Simulation summary

Hg2Cu3S3Te2 (R3m) by MACE-MPA-0 (machine-learned potential) => elastic constant C44 11.74 GPa, Poisson's ratio (Hill average) 0.386, longitudinal speed of sound in a polycrystal 3.145 km/s, transverse speed of sound in a polycrystal 1.353 km/s, elastic Debye temperature 157.9 K
MgCoGa (I4mm) by HISS (remark: doubtful) => volume 15.5 Å³ per atom
InGa2P3 (Cmc21), -1.2% biaxial strain in the (100) plane by hybrid DFT (HSE06) => calculated band gap 1.97 eV
LaScO2S (P4mm) by hybrid DFT (HSE06) => calculated band gap 4.38 eV
MgZn2WAs4 (I-42m) by PET-OMat-S (machine-learned potential) => lowest optical phonon at the zone centre (negative if imaginary) 56.65 cm⁻¹
AuIn2 (P4/mmm) by DFT (r2SCAN) => volume 23.2 Å³ per atom [lab value: AuIn2 (Fm-3m): volume = 22.91 Å³/atom (diffraction)]
TaMoW2 (Fm-3m) by LAK (remark: doubtful) => mean Fermi velocity 7.884 10⁵ m/s
Zn4HgSeTe4 (I-4) by Stillinger-Weber (force field) => elastic constant C44 27.88 GPa, Poisson's ratio (Hill average) 0.330, longitudinal speed of sound in a polycrystal 3.876 km/s, transverse speed of sound in a polycrystal 1.954 km/s, elastic Debye temperature 214.5 K
Rb2NaZnF6 (Fm-3m) by DFT (r2SCAN) => bulk modulus 48 GPa
CoRu3Ni4 (P4/mmm) by DFT (r2SCAN) (remark: doubtful: the cell isn't fully relaxed) => bulk modulus 247 GPa
LiAgO2 (Pmna), on the lattice of PdAgO2 by hybrid DFT (HSE06) => calculated smallest direct gap 2.167 eV
CoCuAl (P4/nmm) by SCAN => density of states within about 0.2 eV of the Fermi level 0.399 states/eV per atom, spin polarisation near the Fermi level -27.74 %, largest spin moment on one atom 1.539 μB